DFT results

crystal & symmetry & system & functional & remark & result & experiment \\
\hline
TiTaCo₈Cu₂ & R3m, #160 & - & PBE & - & magnetization M 0.51 μB/atom & - \\
Bi₂Te₂S & - & two-dimensional crystal & HSE06 & - & electron affinity 4.49 eV & - \\
Pb₃HfNb₂O₉ & Cmmm, #65 & ε_[010] = +2%, uniaxial & SevenNet-0 (machine-learned potential) & - & atomic volume 14.1 Å3/atom & - \\
MgPb₃O₄ & I4mm, #107 & - & GLLB-SC & - & calculated band gap 4.00 eV & - \\
GaAl2PAs2 & P3m1 & -0.5% uniaxial strain along [0001] & GW (G0W0@LDA) & - & calculated band gap 1.55 eV & - \\
VNbO₄ & Cmmm, #65 & lattice fixed to that of TaNbO₄ & HSE06 & - & calculated band gap 0.00 eV & - \\
TaMoN₂ & Pmm2, #25 & - & PBE & - & Poisson's ratio (Hill) 0.272; isotropic aggregate V_P 6.965 km s⁻¹; polycrystalline shear wave velocity 3.900 km s⁻¹; θ_D from the mean sound velocity 588.6 K & - \\
CuGaSe₂ & P6₃/mmc, #194 & +1.5% biaxial strain parallel to (0001) & PBEsol & - & ε_zz (z normal to the (0001) plane) -0.517 % & - \\
In₂CrO₆ & P-31m, #162 & - & PBEsol & - & atomic volume 11.2 Å3/atom & - \\
Dy2IrNi & Fm-3m & - & PBE & - & calculated band gap 0.00 eV & - \\
thortveitite-type In2Ge2O7 & C2/m & at 1.5 GPa & r2SCAN & - & atomic volume 12.9 Å3/atom & In2Ge2O7 (C2/m) at ambient pressure: volume 12.54 Å³/atom (diffraction) \\
CaMg2Sb2 & P-3m1 & +2.4% uniaxial strain along [1-100], other dimensions held & PBEsol & - & harmonic average of the effective mass of holes over crystal directions 0.200 m₀; strain energy per atom 3.992 meV atom⁻¹; uniaxial stress σ (positive in tension) 1.881 GPa & - \\
Ba₂SnPbO₆ & P4/mmm, #123 & -1% biaxial strain parallel to (100) & PBEsol & - & strain energy per atom 2.911 meV atom⁻¹; half-trace of the in-plane stress tensor (compression negative) -3.023 GPa & - \\
8H-ZnS & - & ε_[0001] = +4.5%, uniaxial & Stillinger-Weber (force field) & - & strain energy per atom 8.056 meV atom⁻¹; uniaxial stress σ (positive in tension) 3.152 GPa & - \\
Cs2MoNaF6 & Fm-3m & - & PBE & - & atomic volume 18.2 Å3/atom & - \\
Pt & Fm-3m, #225 & - & r2SCAN & - & atomic volume 15.3 Å3/atom & volume 15.08 Å³/atom (diffraction) \\
In₄GeTe₇ & P-3m1, #164 & - & LDA & - & mean density of states in a window of roughly ±0.4 eV centred on E_F 0.408 states/eV per atom & - \\
GdCo3B2 & P6/mmm & -1.5% uniaxial strain along [0001] & PBEsol & - & average lateral strain 0.483 % & - \\
Co₅Mo₃ & R32, #155 & - & PBEsol & doubtful & mean density of states in a window of roughly ±0.2 eV centred on E_F 1.295 states/eV per atom & - \\
ScAgSn & P-62m & - & r2SCAN & - & E_form -0.50 eV per atom & - \\
Pt₂PdNiSi₄ & Pm, #6 & -0.5% biaxial strain parallel to (010) & LDA & - & maximum distance from Pt to its first-shell neighbors 2.841 Å; ε_zz (z normal to the (010) plane) 0.564 % & - \\
InAlAsSb & P3m1 & -0.75% biaxial strain in the (10-10) plane & PBEsol & - & strain energy per atom 1.037 meV atom⁻¹; half-trace of the in-plane stress tensor (compression negative) -0.793 GPa & - \\
ordered WSe₀.₂₅S₁.₇₅ & R3m, #160 & +1% biaxial strain parallel to (0001) & PBE+D3(BJ) & - & a-axis length 6.407 Å; cell length c 18.20 Å; density 7.998 g/cm³; mean nearest-neighbour (NN) spacing 2.424 Å; shortest W nearest-neighbour distance 2.414 Å; maximum distance from W to its first-shell neighbors 2.536 Å & - \\
C14 TiZn₂ & P6₃/mmc, #194 & - & PBEsol & doubtful & mean density of states in a window of roughly ±0.4 eV centred on E_F 1.098 states/eV per atom & - \\